Relaxed structures from a DFT study of Li on Si's site in ZrSiO4 (I41/amd)

They can include metastable forms and reference structures, such as a clean host or a free molecule. Learned potentials proposed many of the starting structures, and made any amorphous part.

A periodic cell (LiO64Si15Zr16, charge -3), relaxed in r2SCAN with forces of up to 0.41 eV/Å left:
96
Lattice="6.6226 -6.6226 5.988 6.6226 6.6226 5.988 -6.6226 -6.6226 5.988" pbc="T T T"
O -1.232 -1.654 2.683
O 1.232 -1.653 2.684
Si 0 -1.655 3.73
Zr 3.205 1.654 3.784
O 3.31 -2.877 4.174
O 3.323 -0.452 4.169
O 0 -2.887 4.797
O 0 -0.475 4.837
Zr 0 -4.967 5.237
Si 3.31 -1.659 5.241
O -4.493 -4.968 5.643
O 4.494 -4.967 5.642
O -2.08 -4.968 5.684
O 2.081 -4.968 5.683
O 4.543 1.655 5.691
O 2.095 1.654 5.768
O 2.089 -1.659 6.305
O 4.519 -1.646 6.31
Si -3.313 -4.968 6.75
Si 3.314 -4.968 6.749
Zr 6.623 -1.761 6.694
Zr -0.001 -1.638 6.726
Zr 6.624 5.076 6.699
Si 3.339 1.654 6.772
O 6.623 -6.266 6.998
O 6.624 -3.667 6.997
O 0.001 -6.185 7.152
O 0.001 -3.75 7.152
O 6.623 0.43 7.173
O 6.623 2.881 7.173
O -3.314 -6.2 7.797
O 3.315 -6.199 7.797
O -3.316 -3.737 7.797
O 3.315 -3.737 7.797
O 3.349 0.428 7.837
O 3.348 2.881 7.836
Zr -3.327 -8.266 8.23
Zr 3.328 -8.264 8.235
Si 0.001 -4.967 8.242
Li 6.627 -4.949 8.232
Zr 3.327 -1.672 8.233
Si 6.623 1.656 8.227
O -1.226 -8.24 8.632
O 1.227 -8.24 8.631
O -1.227 -1.694 8.631
O 1.228 -1.694 8.631
O 5.392 -1.661 8.671
O 7.854 -1.661 8.671
O -1.226 -4.968 9.294
O 1.227 -4.967 9.294
O 5.404 1.655 9.315
O 7.841 1.655 9.316
O 5.324 -4.967 9.469
O 7.923 -4.968 9.47
Si 0.001 -8.25 9.696
Si 0 -1.684 9.694
Si 6.623 -1.658 9.719
Zr 3.295 1.655 9.743
Zr 9.95 1.655 9.741
Zr 3.421 -4.968 9.774
O 3.313 -9.501 10.163
O 3.301 -7.073 10.158
O 3.301 -2.862 10.157
O 9.945 -2.862 10.157
O 3.314 -0.435 10.162
O 9.932 -0.434 10.163
O 0 -9.496 10.7
O 0 -0.44 10.7
O 0 -7.047 10.778
O 0 -2.886 10.777
O 6.623 -2.839 10.824
O 6.623 -0.424 10.785
Zr 6.621 -4.97 11.098
Si 3.314 -8.281 11.228
Zr 0 -4.965 11.227
Si 3.314 -1.655 11.228
Si 9.932 -1.654 11.228
Zr 0.001 -11.592 11.358
O 2.08 -4.968 11.679
O 4.528 -4.968 11.757
O 2.105 -8.268 12.298
O 4.534 -8.282 12.293
O 2.105 -1.667 12.297
O 4.535 -1.654 12.293
O 8.712 -1.654 12.294
O 11.14 -1.667 12.298
Zr 6.622 -1.673 12.711
Si 3.283 -4.968 12.761
O 6.624 -6.208 13.172
O 6.624 -3.727 13.172
O 3.272 -6.195 13.825
O 3.274 -3.741 13.825
Zr 3.297 -8.293 14.221
Si 6.623 -4.968 14.222
O 5.383 -4.967 15.272
O 7.863 -4.967 15.272

A periodic cell (LiO64Si15Zr16, charge -1), relaxed in r2SCAN with forces of up to 0.34 eV/Å left:
96
Lattice="6.6226 -6.6226 5.988 6.6226 6.6226 5.988 -6.6226 -6.6226 5.988" pbc="T T T"
O 1.184 -1.605 2.69
O -1.265 -1.803 2.752
Si -0.021 -1.667 3.784
Zr 3.305 1.655 3.808
O 3.287 -2.873 4.135
O 3.309 -0.45 4.186
O 0.037 -2.891 4.845
O -0.006 -0.471 4.876
Zr 0.005 -4.963 5.237
Si 3.295 -1.673 5.241
O 4.492 -4.969 5.599
O 2.075 -4.931 5.632
O -4.567 -5.043 5.725
O -2.109 -4.966 5.682
O 4.597 1.668 5.702
O 2.165 1.637 5.812
O 2.091 -1.679 6.342
O 4.519 -1.66 6.293
Si 3.299 -4.987 6.693
Zr 6.621 -1.67 6.672
Si -3.326 -4.975 6.768
Zr -0.001 -1.636 6.784
Si 3.418 1.641 6.807
Zr 6.55 5.02 6.846
O 6.623 -3.623 6.916
O 0.007 -6.162 7.14
O 6.647 0.482 7.147
O 0.016 -3.723 7.183
O 6.636 2.924 7.178
O 5.996 -6.178 7.594
O 3.166 -6.231 7.725
O -3.301 -6.193 7.835
O 3.357 -3.783 7.789
O -3.315 -3.737 7.812
O 3.403 0.415 7.864
O 3.373 2.859 7.869
Zr -3.327 -8.271 8.218
Zr 3.283 -8.309 8.236
Si 0.027 -4.954 8.237
Li 6.929 -4.718 8.215
Zr 3.322 -1.673 8.243
Si 6.636 1.68 8.23
O -1.238 -8.187 8.604
O 1.204 -8.214 8.598
O 5.399 -1.644 8.631
O 7.853 -1.658 8.657
O -1.211 -1.568 8.707
O 1.221 -1.584 8.728
O 5.422 -5.585 8.842
O 1.273 -4.956 9.287
O -1.172 -4.946 9.319
O 5.426 1.661 9.324
O 7.867 1.67 9.283
Zr 3.37 -5.038 9.62
O 7.972 -4.963 9.557
Si -0.014 -8.175 9.662
Si 6.615 -1.671 9.701
Zr 9.953 1.658 9.677
Si -0.004 -1.558 9.811
Zr 3.312 1.631 9.775
O 3.297 -7.096 10.124
O 3.317 -2.907 10.135
O 3.249 -9.53 10.194
O 9.979 -2.861 10.151
O 3.298 -0.463 10.172
O 9.915 -0.426 10.157
O -0.018 -9.43 10.654
O 6.546 -2.911 10.747
O 0.013 -6.995 10.767
O -0.008 -2.815 10.837
O 6.621 -0.452 10.785
O -0.031 -0.362 10.949
Si 3.31 -8.29 11.23
Zr 6.803 -5 11.194
Zr 0.057 -4.914 11.226
Si 3.274 -1.694 11.228
Si 9.921 -1.657 11.224
Zr -0.036 -11.411 11.262
O 4.61 -4.995 11.503
O 2.155 -4.974 11.615
O 4.542 -8.3 12.295
O 2.104 -8.234 12.301
O 2.057 -1.651 12.317
O 4.504 -1.669 12.283
O 8.681 -1.716 12.261
O 11.112 -1.677 12.331
Si 3.412 -4.971 12.641
Zr 6.594 -1.655 12.679
O 6.653 -3.722 13.142
O 6.667 -6.171 13.171
O 3.4 -6.179 13.744
O 3.385 -3.747 13.725
Zr 3.31 -8.279 14.217
Si 6.656 -4.935 14.222
O 5.418 -4.926 15.271
O 7.868 -4.943 15.303

A periodic cell (LiO64Si15Zr16, charge -1, atomic moments summing to 1.7 μB), relaxed in r2SCAN with forces of up to 0.16 eV/Å left:
96
Lattice="6.6226 -6.6226 5.988 6.6226 6.6226 5.988 -6.6226 -6.6226 5.988" pbc="T T T"
O -1.22 -1.656 2.667
O 1.216 -1.659 2.675
Si -0.007 -1.656 3.743
Zr 3.222 1.648 3.781
O 3.306 -2.882 4.169
O 3.312 -0.452 4.172
O 0.007 -2.878 4.812
O -0.058 -0.447 4.82
Zr 0.007 -4.967 5.249
Si 3.299 -1.664 5.241
O -4.506 -4.965 5.641
O -2.083 -4.959 5.686
O 2.093 -4.961 5.686
O 4.522 -4.979 5.653
O 4.546 1.655 5.697
O 2.107 1.665 5.78
O 2.077 -1.654 6.314
O 4.513 -1.652 6.308
Si -3.32 -4.967 6.748
Si 3.327 -4.968 6.748
Zr 6.62 -1.728 6.684
Zr 6.622 4.876 6.735
Zr -0.009 -1.64 6.754
Si 3.353 1.656 6.788
O 6.628 -3.673 6.945
O 6.676 -6.334 6.962
O -0.008 -6.17 7.146
O -0.008 -3.729 7.172
O 6.62 0.41 7.169
O 6.624 2.832 7.19
O -3.333 -6.201 7.796
O 3.317 -6.191 7.815
O -3.334 -3.744 7.808
O 3.315 -3.75 7.822
O 3.351 0.43 7.847
O 3.363 2.879 7.85
Zr -3.317 -8.273 8.232
Zr 3.316 -8.276 8.229
Si -0.033 -4.958 8.233
Li 6.722 -4.885 8.186
Zr 3.32 -1.66 8.236
Si 6.63 1.604 8.252
O -1.225 -8.216 8.615
O 1.23 -8.202 8.621
O 5.391 -1.673 8.654
O 7.847 -1.675 8.657
O -1.221 -1.637 8.676
O 1.222 -1.643 8.683
O -1.238 -4.969 9.305
O 1.197 -4.965 9.298
O 5.333 -4.983 9.348
O 5.415 1.633 9.331
O 7.851 1.632 9.322
O 7.901 -5.033 9.497
Si -0.001 -8.209 9.671
Si 6.617 -1.669 9.708
Si -0.003 -1.634 9.75
Zr 9.952 1.649 9.738
Zr 3.243 -4.97 9.772
Zr 3.314 1.653 9.757
O 3.316 -9.487 10.158
O 3.335 -7.055 10.161
O 3.316 -2.885 10.156
O 9.939 -2.873 10.157
O 3.311 -0.446 10.169
O 9.932 -0.437 10.164
O 0.001 -9.458 10.669
O -0.002 -7.028 10.775
O -0.002 -2.872 10.805
O 6.581 -2.885 10.781
O -0.012 -0.398 10.813
O 6.63 -0.449 10.79
Si 3.323 -8.275 11.234
Zr -0.029 -4.985 11.233
Zr 6.69 -4.974 11.192
Si 3.31 -1.669 11.231
Si 9.935 -1.662 11.227
Zr 0.007 -11.475 11.253
O 2.076 -4.968 11.672
O 4.526 -4.967 11.672
O 2.101 -8.254 12.288
O 4.536 -8.291 12.311
O 2.094 -1.708 12.299
O 4.53 -1.66 12.292
O 8.711 -1.669 12.289
O 11.147 -1.682 12.304
Si 3.315 -4.97 12.738
Zr 6.617 -1.652 12.7
O 6.635 -6.186 13.162
O 6.636 -3.717 13.156
O 3.305 -6.192 13.807
O 3.299 -3.748 13.808
Zr 3.297 -8.289 14.228
Si 6.633 -4.948 14.215
O 5.402 -4.946 15.275
O 7.862 -4.946 15.277

A periodic cell (LiO64Si15Zr16, charge +1), relaxed in r2SCAN with forces of up to 0.24 eV/Å left:
96
Lattice="6.6226 -6.6226 5.988 6.6226 6.6226 5.988 -6.6226 -6.6226 5.988" pbc="T T T"
O -1.235 -1.654 2.674
O 1.204 -1.678 2.704
Si -0.027 -1.629 3.767
Zr 3.33 1.59 3.756
O 3.294 -2.896 4.162
O 3.26 -0.457 4.175
O -0.023 -2.865 4.832
O -0.079 -0.43 4.879
Zr 0.001 -4.956 5.234
Si 3.255 -1.682 5.241
O -4.526 -4.982 5.667
O 2.083 -4.962 5.704
O 4.512 -5.025 5.67
O -2.089 -4.945 5.702
O 4.517 1.633 5.671
O 2.097 1.661 5.66
O 2.043 -1.684 6.323
O 4.469 -1.642 6.305
Si -3.327 -4.995 6.743
Zr 6.55 -1.678 6.654
Si 3.322 -4.974 6.753
Zr -0.028 -1.656 6.775
Si 3.31 1.652 6.753
Zr 6.612 4.923 6.765
O 6.543 -3.63 6.985
O -0.022 -6.17 7.151
O -0.031 -3.729 7.181
O 6.618 0.44 7.17
O 6.605 2.862 7.181
O 6.832 -6.186 7.26
O -3.31 -6.202 7.828
O -3.477 -3.782 7.842
O 3.28 0.437 7.818
O 3.314 2.874 7.812
O 3.336 -6.172 7.862
O 3.338 -3.771 7.854
Zr -3.334 -8.311 8.221
Zr 3.299 -8.296 8.237
Si -0.061 -4.959 8.222
Li 7.817 -3.688 8.181
Zr 3.289 -1.642 8.241
Si 6.619 1.638 8.255
O -1.243 -8.216 8.614
O 1.208 -8.198 8.623
O 6.507 -5.824 8.567
O 7.817 -1.788 8.661
O -1.239 -1.62 8.706
O 1.196 -1.624 8.7
O 5.359 -1.623 8.66
O -1.271 -4.955 9.3
O 1.151 -4.959 9.315
O 5.399 1.644 9.328
O 7.851 1.647 9.312
O 7.642 -5.125 9.352
Si -0.021 -8.204 9.679
Zr 3.129 -4.969 9.712
Si 6.576 -1.688 9.722
Zr 9.947 1.643 9.733
Si -0.015 -1.601 9.791
Zr 3.29 1.653 9.755
O 9.89 -0.459 10.141
O 3.29 -9.488 10.152
O 3.311 -7.044 10.169
O 3.285 -2.893 10.151
O 9.908 -2.913 10.156
O 3.286 -0.443 10.169
O -0.024 -9.445 10.694
O -0.038 -7.001 10.766
O 6.547 -2.951 10.758
O -0.021 -2.868 10.819
O 6.635 -0.469 10.796
O -0.005 -0.41 10.911
Si 3.29 -8.278 11.235
Si 3.29 -1.671 11.228
Si 9.913 -1.681 11.221
Zr -0.015 -11.455 11.342
Zr -0.034 -4.954 11.271
Zr 6.662 -4.987 11.369
O 4.529 -4.972 11.516
O 2.079 -4.963 11.65
O 2.073 -8.26 12.304
O 4.502 -8.317 12.329
O 2.084 -1.697 12.318
O 4.522 -1.663 12.279
O 8.693 -1.679 12.291
O 11.13 -1.653 12.303
Si 3.345 -4.969 12.675
Zr 6.599 -1.637 12.705
O 6.616 -6.163 13.203
O 6.622 -3.738 13.181
O 3.351 -6.187 13.754
O 3.365 -3.761 13.758
Zr 3.316 -8.244 14.226
Si 6.621 -4.941 14.289
O 5.387 -4.952 15.324
O 7.85 -4.933 15.324

A periodic cell (LiO64Si15Zr16, charge +3), relaxed in r2SCAN with forces of up to 0.40 eV/Å left:
96
Lattice="6.6226 -6.6226 5.988 6.6226 6.6226 5.988 -6.6226 -6.6226 5.988" pbc="T T T"
O 1.19 -1.661 2.685
O -1.232 -1.626 2.667
Si -0.028 -1.637 3.764
Zr 3.422 1.603 3.753
O 3.294 -2.893 4.174
O 3.257 -0.445 4.181
O -0.029 -2.855 4.839
O -0.066 -0.386 4.81
Si 3.263 -1.674 5.247
Zr 0.005 -4.971 5.253
O 2.089 1.643 5.598
O -4.553 -4.996 5.698
O -2.091 -4.973 5.689
O 2.095 -4.973 5.714
O 4.54 -5.034 5.668
O 4.525 1.628 5.679
O 2.051 -1.683 6.329
O 4.488 -1.64 6.312
Si -3.312 -5.013 6.741
Zr 6.531 -1.537 6.742
Si 3.285 1.643 6.734
Si 3.342 -4.986 6.757
Zr -0.024 -1.68 6.76
Zr 6.598 4.874 6.779
O 6.552 -3.681 6.943
O -0.021 -6.194 7.17
O -0.023 -3.747 7.181
O 6.631 0.465 7.196
O 6.602 2.866 7.182
O 6.773 -6.071 7.27
O -3.301 -6.199 7.849
O -3.407 -3.791 7.846
O 3.268 0.429 7.806
O 3.28 2.862 7.802
O 3.363 -6.181 7.873
O 3.379 -3.781 7.86
Li 8.01 -3.567 8.022
Zr -3.333 -8.31 8.238
Zr 3.285 -8.304 8.248
O 6.443 -5.19 8.233
Si -0.031 -4.974 8.222
Zr 3.276 -1.654 8.254
Si 6.616 1.668 8.281
O -1.242 -8.268 8.671
O 1.198 -8.254 8.672
O 7.812 -1.798 8.665
O 1.198 -1.652 8.695
O -1.226 -1.645 8.701
O 5.382 -1.636 8.654
O 7.457 -5.082 9.204
O -1.225 -4.967 9.323
O 1.167 -4.976 9.324
O 5.395 1.658 9.334
O 7.843 1.666 9.333
Si -0.023 -8.256 9.736
Zr 3.133 -4.98 9.722
Si 6.583 -1.7 9.747
Zr 3.308 1.643 9.746
Si -0.007 -1.648 9.781
Zr 9.925 1.649 9.754
O 3.29 -9.507 10.167
O 3.273 -7.061 10.187
O 3.283 -2.897 10.167
O 9.91 -2.912 10.16
O 9.896 -0.46 10.151
O 3.294 -0.449 10.165
O -0.022 -9.514 10.784
O -0.037 -7.046 10.821
O 6.535 -2.967 10.769
O -0.017 -2.894 10.828
O 6.632 -0.478 10.81
O -0.008 -0.454 10.902
Zr -0.019 -11.584 11.176
Si 3.287 -1.67 11.24
Si 9.908 -1.683 11.235
Si 3.27 -8.295 11.253
Zr -0.018 -4.957 11.265
Zr 6.625 -4.981 11.4
O 4.515 -4.979 11.538
O 2.066 -4.967 11.664
O 2.049 -8.316 12.336
O 4.499 -8.294 12.331
O 2.067 -1.666 12.323
O 4.514 -1.666 12.305
O 8.687 -1.678 12.309
O 11.137 -1.664 12.307
Si 3.327 -4.967 12.693
Zr 6.596 -1.644 12.736
O 6.612 -6.185 13.182
O 6.62 -3.758 13.183
O 3.33 -6.183 13.773
O 3.348 -3.761 13.775
Zr 3.35 -8.221 14.241
Si 6.617 -4.972 14.264
O 5.389 -4.987 15.309
O 7.833 -4.979 15.32

A periodic cell (LiO64Si15Zr16, charge -2, atomic moments summing to 0.8 μB), relaxed in r2SCAN with forces of up to 0.14 eV/Å left:
96
Lattice="6.6226 -6.6226 5.988 6.6226 6.6226 5.988 -6.6226 -6.6226 5.988" pbc="T T T"
O -1.228 -1.654 2.679
O 1.23 -1.655 2.679
Si 0.001 -1.653 3.731
Zr 3.257 1.657 3.788
O 3.314 -2.876 4.177
O 3.318 -0.445 4.174
O 0 -2.88 4.804
O 0.005 -0.457 4.825
Zr 0.001 -4.967 5.241
Si 3.31 -1.658 5.244
O -4.509 -4.965 5.661
O -2.087 -4.967 5.682
O 2.089 -4.966 5.682
O 4.512 -4.964 5.661
O 2.096 1.654 5.749
O 4.542 1.655 5.688
O 2.091 -1.655 6.308
O 4.524 -1.649 6.311
Zr 6.624 -1.712 6.694
Zr 0 -1.644 6.729
Zr 6.625 5.028 6.696
Si -3.313 -4.967 6.755
Si 3.315 -4.966 6.755
Si 3.334 1.655 6.769
O 6.624 -6.262 7.01
O 6.624 -3.673 7.016
O 0.002 -6.184 7.154
O 0.001 -3.749 7.153
O 6.623 0.434 7.172
O 6.623 2.877 7.172
O -3.312 -6.196 7.807
O 3.314 -6.196 7.806
O -3.313 -3.738 7.807
O 3.314 -3.737 7.806
O 3.345 0.43 7.834
O 3.344 2.88 7.834
Zr -3.321 -8.27 8.232
Zr 3.323 -8.268 8.237
Si 0.002 -4.966 8.24
Li 6.613 -4.973 8.241
Zr 3.32 -1.666 8.238
Si 6.623 1.656 8.233
O -1.225 -8.243 8.639
O 1.225 -8.244 8.638
O -1.225 -1.691 8.637
O 1.226 -1.689 8.637
O 5.396 -1.656 8.665
O 7.851 -1.657 8.665
O -1.222 -4.967 9.298
O 1.224 -4.967 9.299
O 5.404 1.655 9.317
O 7.84 1.656 9.319
O 5.328 -4.967 9.465
O 7.916 -4.966 9.452
Si 0 -8.254 9.703
Si 0 -1.681 9.7
Si 6.623 -1.657 9.719
Zr 3.301 1.656 9.744
Zr 9.944 1.656 9.744
Zr 3.379 -4.966 9.777
O 3.31 -9.501 10.165
O 3.304 -7.068 10.162
O 3.305 -2.864 10.161
O 9.939 -2.866 10.161
O 3.311 -0.433 10.165
O 9.936 -0.434 10.166
O 0 -9.493 10.721
O 0 -0.442 10.718
O 0 -7.048 10.786
O 0 -2.885 10.784
O 6.626 -2.853 10.813
O 6.623 -0.43 10.791
Zr 6.613 -4.967 11.149
Si 3.314 -8.281 11.23
Zr 0.001 -4.963 11.227
Si 3.315 -1.653 11.231
Si 9.932 -1.653 11.231
Zr 0.002 -11.594 11.313
O 2.08 -4.967 11.677
O 4.524 -4.967 11.747
O 2.101 -8.273 12.299
O 4.533 -8.277 12.295
O 2.101 -1.662 12.299
O 4.535 -1.657 12.295
O 8.713 -1.656 12.296
O 11.145 -1.663 12.3
Zr 6.622 -1.665 12.716
Si 3.284 -4.967 12.761
O 6.623 -6.203 13.169
O 6.624 -3.73 13.169
O 3.273 -6.193 13.825
O 3.274 -3.742 13.826
Zr 3.304 -8.287 14.225
Si 6.622 -4.967 14.224
O 5.386 -4.967 15.28
O 7.859 -4.967 15.28

A periodic cell (LiO64Si15Zr16, atomic moments summing to 0.9 μB), relaxed in r2SCAN with forces of up to 0.55 eV/Å left:
96
Lattice="6.6226 -6.6226 5.988 6.6226 6.6226 5.988 -6.6226 -6.6226 5.988" pbc="T T T"
O -1.248 -1.764 2.682
O 1.184 -1.604 2.668
Si -0.031 -1.634 3.752
Zr 3.248 1.616 3.832
O 3.271 -2.888 4.144
O 3.285 -0.464 4.192
O 0.021 -2.864 4.825
O -0.076 -0.436 4.851
Zr 0.001 -4.948 5.241
Si 3.268 -1.688 5.244
O 4.488 -4.978 5.637
O -4.555 -5.05 5.705
O -2.108 -4.937 5.71
O 2.069 -4.947 5.685
O 4.564 1.644 5.709
O 2.147 1.633 5.82
O 2.064 -1.679 6.336
O 4.487 -1.678 6.303
Si 3.304 -4.973 6.734
Zr 6.573 -1.698 6.656
Si -3.339 -4.992 6.771
Zr -0.018 -1.635 6.762
Si 3.395 1.641 6.823
Zr 6.597 4.898 6.756
O 6.603 -3.642 6.957
O -0.027 -6.165 7.15
O 6.349 -6.204 7.213
O -0.02 -3.724 7.18
O 6.632 0.425 7.176
O 6.628 2.848 7.173
O -3.308 -6.199 7.845
O 3.275 -6.188 7.821
O -3.473 -3.754 7.827
O 3.346 -3.782 7.849
O 3.381 0.42 7.876
O 3.37 2.866 7.87
Zr -3.335 -8.28 8.224
Zr 3.297 -8.306 8.237
Si -0.06 -4.954 8.231
Zr 3.302 -1.655 8.249
Li 7.763 -3.784 8.264
Si 6.63 1.629 8.253
O 5.868 -5.788 8.396
O -1.244 -8.216 8.613
O 1.209 -8.2 8.619
O 7.829 -1.79 8.671
O -1.228 -1.619 8.694
O 1.211 -1.627 8.698
O 5.374 -1.638 8.654
O 1.178 -4.965 9.306
O -1.254 -4.943 9.312
O 5.418 1.65 9.34
O 7.866 1.648 9.3
O 7.875 -4.971 9.569
Si -0.021 -8.208 9.67
Zr 3.168 -4.985 9.702
Si 6.585 -1.671 9.723
Zr 9.955 1.652 9.703
Si -0.007 -1.607 9.778
Zr 3.299 1.643 9.787
O 3.336 -7.062 10.145
O 9.894 -0.439 10.142
O 3.252 -9.501 10.184
O 3.287 -2.897 10.153
O 9.953 -2.88 10.163
O 3.296 -0.454 10.177
O -0.024 -9.452 10.677
O -0.025 -7.015 10.767
O -0.009 -2.869 10.812
O 6.522 -2.901 10.785
O 6.638 -0.444 10.787
O -0.009 -0.419 10.895
Si 3.296 -8.274 11.239
Zr -0.016 -4.964 11.247
Si 3.286 -1.677 11.234
Si 9.917 -1.661 11.223
Zr -0.028 -11.464 11.311
Zr 6.787 -4.975 11.266
O 4.564 -4.974 11.479
O 2.11 -4.978 11.633
O 4.516 -8.32 12.317
O 2.081 -8.218 12.303
O 2.07 -1.679 12.314
O 4.512 -1.653 12.289
O 8.693 -1.686 12.286
O 11.126 -1.654 12.311
Si 3.392 -4.968 12.649
Zr 6.595 -1.647 12.7
O 6.636 -6.175 13.185
O 6.644 -3.727 13.173
O 3.386 -6.181 13.742
O 3.377 -3.752 13.732
Zr 3.321 -8.255 14.222
Si 6.642 -4.946 14.254
O 7.867 -4.951 15.31
O 5.405 -4.949 15.3

A periodic cell (LiO64Si15Zr16, charge +2, atomic moments summing to 0.9 μB), relaxed in r2SCAN with forces of up to 0.28 eV/Å left:
96
Lattice="6.6226 -6.6226 5.988 6.6226 6.6226 5.988 -6.6226 -6.6226 5.988" pbc="T T T"
O -1.227 -1.656 2.673
O 1.193 -1.681 2.695
Si -0.026 -1.665 3.777
Zr 3.413 1.604 3.759
O 3.293 -2.89 4.163
O 3.241 -0.443 4.178
O -0.026 -2.882 4.844
O -0.055 -0.426 4.852
Zr 0.002 -4.974 5.239
Si 3.251 -1.675 5.241
O 2.094 1.651 5.616
O -4.535 -4.997 5.671
O -2.091 -4.955 5.707
O 2.093 -4.97 5.708
O 4.533 -5.028 5.678
O 4.523 1.629 5.674
O 2.043 -1.687 6.328
O 4.471 -1.642 6.3
Si -3.329 -4.998 6.743
Zr 6.546 -1.685 6.66
Si 3.293 1.646 6.741
Si 3.336 -4.979 6.757
Zr -0.022 -1.669 6.782
Zr 6.596 4.854 6.757
O 6.569 -3.666 6.955
O -0.018 -6.173 7.149
O -0.018 -3.732 7.186
O 6.625 0.419 7.173
O 6.605 2.835 7.181
O 6.863 -6.155 7.352
O -3.336 -6.191 7.848
O 3.264 0.432 7.806
O 3.293 2.869 7.8
O 3.367 -6.176 7.867
O -3.461 -3.787 7.851
O 3.349 -3.776 7.86
Li 7.9 -3.623 8.116
Zr -3.337 -8.311 8.229
Zr 3.292 -8.301 8.236
Si -0.033 -4.963 8.217
Zr 3.289 -1.647 8.247
Si 6.617 1.61 8.262
O -1.251 -8.202 8.612
O 1.206 -8.197 8.619
O 6.502 -5.86 8.589
O 7.822 -1.802 8.665
O 5.366 -1.653 8.656
O -1.232 -1.628 8.714
O 1.195 -1.626 8.709
O -1.237 -4.96 9.306
O 1.165 -4.973 9.318
O 7.414 -5.04 9.266
O 5.397 1.633 9.329
O 7.846 1.638 9.319
Si -0.025 -8.198 9.667
Zr 3.133 -4.974 9.715
Si 6.579 -1.706 9.723
Zr 3.298 1.645 9.748
Si -0.012 -1.603 9.802
Zr 9.935 1.642 9.75
O 9.898 -0.462 10.143
O 3.293 -9.494 10.154
O 3.309 -7.051 10.172
O 3.278 -2.898 10.163
O 9.91 -2.917 10.158
O 3.293 -0.445 10.164
O -0.034 -9.439 10.682
O -0.038 -7.01 10.769
O 6.556 -2.963 10.772
O -0.019 -2.881 10.827
O 6.628 -0.484 10.796
O -0.011 -0.421 10.935
Si 3.293 -8.283 11.24
Si 3.283 -1.668 11.229
Si 9.912 -1.683 11.224
Zr -0.012 -11.436 11.27
Zr -0.016 -4.982 11.281
Zr 6.634 -4.983 11.427
O 4.523 -4.976 11.535
O 2.077 -4.966 11.656
O 2.073 -8.275 12.308
O 4.511 -8.308 12.33
O 2.071 -1.676 12.32
O 4.511 -1.664 12.287
O 8.692 -1.677 12.293
O 11.133 -1.667 12.304
Si 3.334 -4.968 12.688
Zr 6.6 -1.633 12.706
O 6.612 -6.166 13.212
O 6.614 -3.743 13.194
O 3.346 -6.182 13.767
O 3.351 -3.758 13.765
Zr 3.328 -8.229 14.227
Si 6.616 -4.947 14.298
O 5.381 -4.949 15.326
O 7.846 -4.934 15.329

A periodic cell (LiO64Si15Zr16, charge +3), relaxed in r2SCAN with forces of up to 0.34 eV/Å left:
96
Lattice="6.6226 -6.6226 5.988 6.6226 6.6226 5.988 -6.6226 -6.6226 5.988" pbc="T T T"
O -1.217 -1.684 2.682
O 1.2 -1.634 2.675
Si -0.006 -1.651 3.774
Zr 3.499 1.607 3.769
O 3.305 -2.886 4.166
O 3.278 -0.44 4.184
O 0.005 -2.866 4.841
O -0.012 -0.392 4.818
Si 3.28 -1.672 5.247
Zr 0.006 -4.968 5.251
O 2.101 1.644 5.571
O -4.545 -5.039 5.682
O 2.108 -4.965 5.708
O 4.556 -5.036 5.689
O -2.093 -4.944 5.721
O 4.546 1.631 5.686
O 2.071 -1.685 6.33
O 4.503 -1.647 6.308
Zr 6.566 -1.612 6.698
Si 3.288 1.641 6.725
Zr 6.614 4.842 6.741
Si -3.336 -5.005 6.751
Si 3.346 -4.981 6.759
Zr 0.004 -1.67 6.772
O 6.634 -3.668 6.914
O 0.006 -6.176 7.156
O 0.012 -3.733 7.184
O 6.64 0.436 7.187
O 6.63 2.84 7.181
O 6.755 -6.163 7.354
O 3.266 0.429 7.797
O 3.278 2.861 7.79
O -3.326 -6.187 7.87
O 3.361 -6.186 7.861
O -3.491 -3.802 7.871
O 3.387 -3.783 7.865
Zr -3.309 -8.309 8.234
Zr 3.3 -8.311 8.239
Si 0.017 -4.963 8.215
Li 7.885 -3.657 8.18
Zr 3.306 -1.652 8.249
Si 6.626 1.632 8.276
O 6.077 -5.87 8.455
O -1.228 -8.22 8.638
O 1.219 -8.221 8.643
O 7.834 -1.798 8.663
O 5.398 -1.661 8.656
O -1.213 -1.644 8.702
O 1.216 -1.635 8.7
O 6.662 -4.845 9.111
O -1.183 -4.956 9.313
O 1.207 -4.978 9.321
O 5.401 1.646 9.332
O 7.851 1.647 9.332
Si -0.006 -8.221 9.7
Zr 3.169 -4.974 9.723
Si 6.605 -1.691 9.738
Zr 3.309 1.641 9.748
Si 0.007 -1.625 9.785
Zr 9.935 1.644 9.758
O 9.915 -0.461 10.146
O 3.294 -9.503 10.159
O 3.338 -7.054 10.174
O 3.305 -2.896 10.169
O 9.94 -2.913 10.161
O 3.322 -0.446 10.159
O -0.018 -9.467 10.724
O -0.017 -7.023 10.795
O 0.006 -2.891 10.821
O 6.62 -2.942 10.792
O 6.636 -0.468 10.802
O 0.002 -0.438 10.91
Zr -0.004 -11.505 11.22
Si 3.309 -8.287 11.241
Si 3.309 -1.664 11.233
Si 9.932 -1.68 11.229
Zr 0.017 -4.975 11.28
Zr 6.621 -4.971 11.431
O 4.53 -4.97 11.556
O 2.091 -4.971 11.66
O 2.086 -8.268 12.31
O 4.529 -8.313 12.327
O 2.09 -1.661 12.317
O 4.533 -1.662 12.299
O 8.712 -1.671 12.301
O 11.154 -1.669 12.308
Si 3.338 -4.968 12.703
Zr 6.622 -1.63 12.72
O 6.615 -6.171 13.202
O 6.621 -3.747 13.197
O 3.35 -6.184 13.778
O 3.35 -3.757 13.776
Zr 3.348 -8.232 14.229
Si 6.621 -4.956 14.288
O 5.392 -4.96 15.327
O 7.846 -4.955 15.329
